First-principles data

According to PBEsol, the (11-20) surface of InAlPSb (R3m) (10.5 Å film) has an E_vac − E_CBM of 4.4 eV.

At the PBE level, a (001) thin film of RuPt4 (~14 Å thick ({110} of the parent cubic lattice), outermost Pt replaced by Pd) shows a work function of 4.4 eV.

According to PBE, the InPbTe2(11-20) surface (R-3m, rhombohedral) (film thickness 9.0 Å) has a mean distance to the closest neighbouring atom of 3.007 Å, a geometric slab thickness excluding atomic radii of 7.367 Å and a shortest interatomic distance of 2.880 Å.

According to PBEsol, the TaNbN(100) surface (P4/nmm, tetragonal) (film thickness 4.7 Å) has a work function of 3.9 eV.

At the PBE level, Cd at the Li position in LiPt6Pd (P4/mmm, tetragonal) (substituted fraction x = 1/4) shows a cell parameter a of 3.935 Å, a c lattice constant of 7.887 Å, a mean distance between the dopant and its 12 nearest neighbours of 2.816 Å and a lattice volume change on a per-atom basis of 1.711 %.

At the LDA level, the (001) surface plane of vanadium(IV) oxide(R) (film thickness 7.0 Å) shows a density of electronic states g(E) within roughly 0.2 eV on either side of the Fermi level of 0.550 states/eV per atom, a spin polarization around the Fermi energy of 55.80 % and a maximum local spin moment of 0.812 μ_B.

According to r2SCAN, Nb3Mo4 (C2/m, monoclinic) has a density of electronic states g(E) within roughly 0.2 eV on either side of the Fermi level of 0.502 states/eV per atom.

At the HSE06 level, a free-standing 2D crystal of rhombohedral antimony(III) iodide (R-3, rhombohedral) (1 ML) shows a calculated Eg of 2.8 eV. In the lab, bulk SbI3 (R-3) shows a band gap of 2.1 eV (single crystal, 295 K, optical absorption).

At the MACE-MPA-0 (machine-learned potential) level, Ti8C3N (C222) shows a Hill shear modulus of 95.36 GPa, an isotropic Young's modulus in the Voigt–Reuss–Hill (VRH) scheme of 240.2 GPa, a maximum zone-centre phonon frequency ω_max of the modelled cell of 603.8 1/cm and a formation energy referenced to the I41/amd phases of Ti2N and Ti2C of 5.247 meV per atom.

At the r2SCAN level, Ga at the Si position in TiGeSi (F222, orthorhombic) (substituted fraction x = 1/12) shows a cell parameter a of 4.906 Å, a cell parameter along the b axis of 8.444 Å, a c lattice constant of 8.678 Å, a mean distance between the dopant and its 10 nearest neighbours of 2.753 Å and a lattice volume change on a per-atom basis of 0.628 %.

At the LDA level, a free-standing 2D crystal of r-boron nitride (2 monolayers) (remark: doubtful) shows an ionization potential (IP) of 6.1 eV.

At the PBEsol level, Zr6FeTeS (P-6, hexagonal) shows an atomic volume of 19 Å³ per atom.

At the PBE level, a (10-10) film of CdSe (about 11 Å thick, with Te for the outermost Se) shows an ionization potential (IP) of 5.0 eV.

At the PBEsol level, platinum digermanide (Pnnm, orthorhombic) shows a density of electronic states g(E) within roughly 0.2 eV on either side of the Fermi level of 0.341 states/eV per atom.

According to PBE, the dicesium oxide(11-20) surface (R-3m, rhombohedral) (film thickness 4.2 Å) has an ionization potential (IP) of 2.1 eV.

At the PBEsol level, the monoclinic caustic soda(010) surface (film thickness 8.4 Å) shows an E_vac − E_CBM of 1.5 eV.

According to HSE06@PBE, the (10-10) surface of 4H-SiC (P63mc) (5.4 Å film, hydrogen-capped) has an ionization potential (IP) of 5.7 eV.

According to PBEsol, the α-divanadium pentoxide(010) surface (Pmmn, orthorhombic) (film thickness 5.8 Å) has an ionization potential (IP) of 6.7 eV.

According to PBE, the alpha-cristobalite germanium(IV) oxide(100) surface (film thickness 7.4 Å) has an E_vac − E_CBM of 5.1 eV.

According to PBE, the (010) surface of WTa3O8 (Cmmm) (3.5 Å film) has a surface energy σ of 1.2 J m⁻².

At the r2SCAN level, the orthorhombic sodium borofluoride(001) surface (film thickness 6.9 Å) shows an ionization potential (IP) of 9.8 eV.

At the MACE-MPA-0+D3(BJ) (machine-learned potential) level, Al2GaP2As (P3m1, trigonal) shows an atomic volume of 21 Å³ per atom.

According to PBEsol, BaPbSn2S4 (C2/m, monoclinic) has an atomic volume of 26 Å³ per atom.

At the PBE level, Ni3RuSi8 (Pm-3m) shows a ΔHf of -0.4 eV atom⁻¹.